DFT results

chalcostibite copper antimony disulfide (Pnma, orthorhombic), biaxially strained by -1% in the (001) plane; PET-MAD-S 1.6 (machine-learned potential); direction-averaged lattice contribution to the thermal conductivity at 300 K 2.640 W m-1 K-1; directionally averaged lattice thermal conductivity at 300 K without isotope scattering 2.648 W m-1 K-1; vs observed: unstrained CuSbS2 (Pnma): thermal conductivity = 1.5 W/(m K) (300 K)
CGeSi (C2/m, monoclinic); vdW-DF-cx (remark: doubtful: it includes the strain energy of another functional's geometry); ΔHf 0.39 eV atom⁻¹
CsMg₄PAs₂ (P4/mmm, tetragonal); hybrid DFT (HSE06); theoretical Eg^dir 1.998 eV
white tin (tin), +2% biaxial strain parallel to (110), zero out-of-plane strain; GFN1-xTB (tight binding); elastic strain energy 13.35 meV atom⁻¹; mean in-plane stress (negative in compression) 4.591 GPa
MgZn2Se3 (I-4m2), -3% biaxial strain in the (001) plane; PET-OMat-S (machine-learned potential); elastic strain energy 9.489 meV atom⁻¹; mean in-plane stress (negative in compression) -2.102 GPa
antiperovskite Mg₃NSb, P = 4 GPa; DFT (r2SCAN) (remark: without LO-TO splitting); highest optical phonon frequency at Γ 503 1/cm
InAlO₃ (R3m, rhombohedral); LAK; ΔHf -2.64 eV atom⁻¹
In₂SiGeO₇ (Imma, orthorhombic); MACE-MPA-0 (machine-learned potential); ΔHf -2.03 eV atom⁻¹
MgCaTe₂ (P4/mmm, tetragonal); HISS; mean atomic volume 29.5 Å³/atom
wolframite-type nickel molybdate (P2/c, monoclinic), biaxially strained by -3% in the (001) plane; PBEsol+SOC (remark: not the ground state); largest atomic spin magnetic moment 1.483 Bohr magnetons; magnitude of the largest atomic orbital magnetic moment 0.146 Bohr magnetons; vs observed: unstrained NiMoO4 (C2/m): ordered moment = 1.62 μB (for Ni, 1.5 K, neutron powder diffraction)
vanadium ditelluride (P6₃mc, hexagonal); rVV10 (remark: without LO-TO splitting); highest optical phonon frequency at Γ 254 1/cm
Al4P3As (R3m), -1% biaxial strain in the (0001) plane; PET-OMat-S (machine-learned potential); mean atomic volume 21.2 Å³/atom
FeGa₂Se₄ (I4̄, tetragonal); PBEsol+DMFT; maximum dynamically screened moment of a d shell in the paramagnetic state 3.756 Bohr magnetons; largest instantaneous d-shell magnetic moment 3.800 Bohr magnetons
Cu2Ga2Se3Te (C2), +3.6% shear strain between [100] and [010]; hybrid DFT (HSE06); lowest q = 0 optical phonon frequency ν_opt (minus sign if imaginary) 61.21 1/cm
NaHgBiF₆ (P3, trigonal); DFT (PBEsol); static k value 21.6
Bi2AsSe2 (C2/m); r2SCAN+D4 (remark: doubtful: it includes the strain energy of another functional's geometry); ΔHf -0.28 eV atom⁻¹
Ag₉Li (P4/mmm, tetragonal); DFT (r2SCAN); mean atomic volume 17.0 Å³/atom
PbN3Cl (P21/m); DFT (PBEsol); Debye characteristic temperature from elastic data 249.0 K
Zr₄Mo₄Al₃Ga (Amm2, orthorhombic), biaxially strained by -2.4% in the (001) plane; DFT (r2SCAN); maximum first-shell Ga–neighbour separation r_max 2.878 Å; lattice strain perpendicular to the (001) planes 1.831 %
barium aluminate (C2, monoclinic), uniaxial [001] strain of -3.6%, laterally clamped; DFT (PBEsol) (remark: doubtful); elastic strain energy 10.47 meV atom⁻¹
SnCd₄S₂Te₃ (R3m, rhombohedral); PBEsol+D3(BJ); harmonic mean of the directional hole effective masses 0.248 m0
HfAuCuIn (F4̄3m, cubic); DFT-LDA; theoretical energy gap 0.00 eV
KNaLiVSe₄ (I4̄, tetragonal); r2SCAN-L; conduction-band effective mass 1.35 m0
Ta₂W₂Cu (I4/mmm, tetragonal); EAM (force field); mean atomic volume 15.9 Å³/atom